First-principles data

MACE-MPA-0+D3(BJ) (machine-learned potential) run on monoclinic LiPSe2 (Cm) finished: E_form = -0.54 eV/atom
rVV10 run on tetragonal Sr2TiRuO6 (P4/mmm) finished: magnetic moment per atom = 0.07 μB/atom
HSE06@PBE run on WMoO6 (P4/nmm), +1% biaxial strain in the (001) plane finished: calculated energy band gap = 1.78 eV
MACE-MPA-0 (machine-learned potential) run on tetragonal BaPbGe2O6 (P4/mmm) finished: minimum optical phonon frequency ω_min at the Γ point (imaginary modes negative) = 38.76 cm⁻¹
PBEsol run on Li4OS (P-43m) (remark: without LO-TO splitting) finished: maximum zone-center phonon frequency (no LO-TO splitting) = 713 cm⁻¹
PBEsol run on rock-salt GaAs (Fm-3m) finished: V/N = 18.7 Å^3/atom; vs lab value: GaAs (F-43m): volume 22.59 Å³/atom (diffraction)
PBEsol run on B2 RuZr (Pm-3m) finished: density of electronic states g(E) within roughly 0.2 eV on either side of the Fermi level = 0.297 states/eV per atom, avg. Fermi velocity v_F = 6.348 10⁵ m/s, shear modulus (VRH average) = 85.00 GPa, E_VRH = 223.2 GPa, elastic stiffness coefficient c11 = 356.8 GPa, elastic stiffness coefficient c12 = 120.3 GPa
LDA run on 1T-hafnium(IV) selenide finished: calculated energy band gap = 0.17 eV; vs lab value: band gap 1.1 eV
PBE+D3(BJ) run on trigonal PtSeTe (P3m1) finished: lattice parameter a = 3.918 angstrom, c-axis length = 4.889 angstrom, mass density = 10.26 g/cm^3, mean nearest-neighbour (NN) spacing = 2.609 angstrom, minimum first-shell distance around Se = 2.588 angstrom, maximum distance from Se to its first-shell neighbors = 2.588 angstrom
PBE+D3 run on BiSbTe3, sheet finished: calculated minimum direct band gap = 1.071 eV
GFN1-xTB (tight binding) run on monoclinic TaW7 (P2/m) finished: bulk modulus K = 312 GPa
PBE+U run on Ba5MoV4O15 (Cmmm) finished: magnetic moment per atom = 0.24 μB/atom
PBE run on orthorhombic ordered Si0.5Sn0.5 (Imm2), biaxially strained by +1.2% in the (001) plane finished: calculated energy band gap = 0.00 eV
PBEsol run on orthorhombic BaHfTi2O7 (Imma), 4 GPa finished: V/N = 11.9 Å^3/atom
PBEsol run on Au2ClI (R-3m) finished: E_form = 0.12 eV/atom
PET-OMAD-S (machine-learned potential) run on Y2BiO2 (I4/mmm), +1.5% biaxial strain in the (001) plane, other dimensions held finished: energy relative to the unstrained structure = 5.792 meV atom⁻¹, mean in-plane stress σ_∥ (positive = tensile) = 2.964 GPa
PBEsol run on NaMgAs (P4/nmm), at 0.5 GPa (remark: doubtful) finished: static dielectric constant κ = 16.6
r2SCAN run on monoclinic Co2Ni2SiGe3 (Pm), in the unit cell of Pd2Ni2SiGe3 finished: density of electronic states g(E) within roughly 0.2 eV on either side of the Fermi level = 0.431 states/eV per atom
r2SCAN run on VS2, sheet, +3% uniaxial strain in its plane, at right angles to a shortest lattice vector, other dimensions held (remark: doubtful) finished: energy relative to the unstrained structure = 7.754 meV atom⁻¹
Tersoff (force field) run on 3C-carborundum (F-43m), biaxially strained by +3% in the (001) plane finished: minimum optical phonon frequency ω_min at the Γ point (imaginary modes negative) = 911.3 cm⁻¹
MS2 run on monoclinic NaAgCuF4 (Pc), +6.75% shear deformation between [010] and [001] finished: highest spin moment of any atom = 0.769 Bohr magnetons
PBE run on monoclinic Mn2AlSb (P21) finished: density of electronic states g(E) within roughly 0.2 eV on either side of the Fermi level = 0.514 states/eV per atom, spin polarisation near the Fermi level = -42.86 %, highest spin moment of any atom = 2.381 Bohr magnetons
MACE-MPA-0 (machine-learned potential) run on tetragonal As2OTe2 (P4/nmm) (remark: without LO-TO splitting) finished: maximum zone-center phonon frequency (no LO-TO splitting) = 295 cm⁻¹
PBEsol run on L12 Ni3Pd finished: elastic stiffness coefficient c44 = 126.1 GPa, highest spin moment of any atom = 0.704 Bohr magnetons, polycrystalline Poisson's ratio ν (Hill average) = 0.312, polycrystalline P-wave velocity = 5.768 km s⁻¹, transverse sound velocity v_t of the polycrystalline aggregate = 3.018 km s⁻¹, Debye temperature derived from elastic moduli = 444.9 K